Simulation summary

At the r2SCAN level, KIF6 [R-3] (remark: doubtful: two programs disagree under PBEsol) shows a volume of 15.6 Å^3/atom.
According to r2SCAN, intermetallic TiNb [Fd-3m] has a volume of 17.6 Å^3/atom.
According to PET-MAD-S 1.6 (machine-learned potential), ordered Ga0.2Al0.8As0.2Sb0.8 [R3m] (-3% biaxial strain in the (0001) plane) has a volume of 27.0 Å^3/atom.
At the r2SCAN level, yttrium aluminum oxide (Y6Al2O) [Fm-3m] shows a volume of 24.3 Å^3/atom.
Experiment gives MgO (Fm-3m) a volume of 9.35 Å³/atom (300 K, diffraction). At the r2SCAN level, B4 MgO shows a volume of 11.7 Å^3/atom.
According to r2SCAN+rVV10, WMoS4 [P-6m2] has a volume of 18.1 Å^3/atom.
According to PBEsol, mercury lead selenide (HgPbSe2) [P-4m2] has a volume of 33.8 Å^3/atom.
According to HSE06, intermetallic PtNi2Ga [P4/mmm] has a volume of 13.0 Å^3/atom.
According to PBEsol, zinc-blende Si0.5Ge0.5 (+2.4% uniaxial strain along [001]) has a volume of 21.7 Å^3/atom.
According to PBEsol, nickel tantalum oxide (NiTaO4) [I-4m2] has a volume of 11.4 Å^3/atom.
At the PBEsol level, In4Al2NSb3As2 [Pm] shows a volume of 26.6 Å^3/atom.
According to r2SCAN+D3(BJ), Y2SSe2 [R-3m] has a volume of 27.1 Å^3/atom.
At the r2SCAN level, intermetallic Ta2Pb [I4/mmm] (-2.4% biaxial strain in the (110) plane) shows a volume of 19.1 Å^3/atom.
At the LDA level, CaTiIr2Ge [I-4m2] shows a volume of 17.8 Å^3/atom.
According to PET-OMAD-S (machine-learned potential), intermetallic Mo2Pd5Ir [Amm2] has a volume of 14.5 Å^3/atom.
At the r2SCAN+SOC level, SnGe5Si2 [R3m] shows a volume of 23.5 Å^3/atom.
In experiments on LaGaO3 (Pnma), the volume is 11.74 Å³/atom (diffraction). At the PBEsol level, orthorhombic LaGaO3 [Pnma] shows a volume of 11.7 Å^3/atom.
At the EAM (force field) level, intermetallic Ta2WNi [P4/mmm] shows a volume of 15.5 Å^3/atom.
At the LDA level, intermetallic Ca3InPd4 [Im-3m] shows a volume of 18.6 Å^3/atom.
According to PBEsol, beryllium zinc telluride (BeZnTe2) [P3m1] (-0.75% biaxial strain in the (0001) plane) has a volume of 24.7 Å^3/atom.
At the SevenNet-0 (machine-learned potential) level, ordered Zn0.5Cd0.5Se [Cmmm] shows a volume of 28.1 Å^3/atom.
At the PBEsol level, Ca3AlO [Pm-3m] shows a volume of 21.9 Å^3/atom.
At the r2SCAN+SOC level, Au2CuSbSe4 [I-42m] (at 1 GPa) shows a volume of 25.0 Å^3/atom.
At the PET-OMat-S (machine-learned potential) level, TaTiCN [Pmm2] shows a volume of 10.8 Å^3/atom.